Calculated properties

1. CaBiO₂I (Cmcm): DD-r2SCANH computed band gap 4.58 eV
2. NaBaLaCl₆ (P3), on the lattice of NaBaLaBr6: mTASK computed band gap 4.82 eV
3. Fe2AlSi (P4/mmm), -2.4% biaxial strain in the (100) plane: GW (G₀W₀@PBEsol) computed band gap 0.00 eV
4. YSc₃In₂N₆ (P3m1): DFT-LDA computed band gap 0.41 eV
5. Cs₂LiInCl₆ (P3̄m1), +1.5% uniaxial strain along [1-100], other dimensions held: HSE06 hybrid DFT computed band gap 5.09 eV
6. SbSO (I4/mmm), -1% uniaxial strain along [110]: r2SCAN+D3(BJ)-ATM+SOC computed band gap 0.00 eV
7. PtAsO₂F₆ (Cmmm): r2SCAN+rVV10 computed band gap 0.00 eV
8. double perovskite Sr₂AlNbO₆, -1% biaxial strain in the (110) plane: DFT (PBEsol) computed band gap 3.02 eV
9. Cd₂YPO₆ (R3̄): DFT (PBEsol) computed band gap 2.03 eV
10. stannite Cu₂ZnGeS₄, -1% biaxial strain in the (001) plane: HSE06 hybrid DFT computed band gap 1.75 eV [experiment: unstrained Cu2ZnGeS4 (stannite, I-42m): band gap = 2.25 eV (300 K, direct)]
11. BaMn2Sb2 (I4/mmm), +2% uniaxial strain along [100]: MS-B86bl (remark: not the ground state) computed band gap 0.00 eV [experiment: unstrained BaMn2Sb2 (tetragonal ThCr2Si2-type, I4/mmm): band gap = 0.41 eV (four-probe electrical resistivity)]
12. Cd3ZnSe4 (Amm2), +1.2% shear strain between [010] and [100]: r2SCANh computed band gap 1.65 eV
13. ZnScAlSe₃Te (P1): GW (G₀W₀@r2SCAN) computed band gap 2.64 eV
14. D019 Fe₃Sn (P6₃/mmc), -1.2% biaxial strain in the (0001) plane: HSE06 hybrid DFT computed band gap 0.00 eV
15. Ni₇Ge (Fm3̄m), +3.6% biaxial strain in the (001) plane: optB88-vdW computed band gap 0.00 eV
16. Ga₂Al₂P₃Sb (R3m): r2SCAN meta-GGA computed band gap 0.43 eV
17. Mg₂CuGaSe₄ (I4̄2m): DFT (PBEsol) computed band gap 0.95 eV
18. Ga₂Al₃N₅ (R3m), at 2 GPa: DFT (PBEsol) computed band gap 2.90 eV [experiment: Al0.6Ga0.4N (alloy, wurtzite, P63mc): band gap = 4.72 eV (film, 295 K, optical transmission)]
19. AuBiOTe (P4/nmm): MVS computed band gap 0.80 eV
20. KF₃ (R3̄m): DD-r2SCANH computed band gap 6.93 eV
21. CuNi4AlP (P4/mmm): DFT (PBEsol) computed band gap 0.00 eV
22. CdGa₄Bi₄Te (R3m), +3% biaxial strain in the (11-20) plane: r2SCAN+rVV10 computed band gap 0.00 eV
23. SrCa₃Au₄Sb₄ (Fmm2): DFT (PBEsol) computed band gap 0.00 eV
24. TiS (P6̄m2): DFT-LDA computed band gap 0.00 eV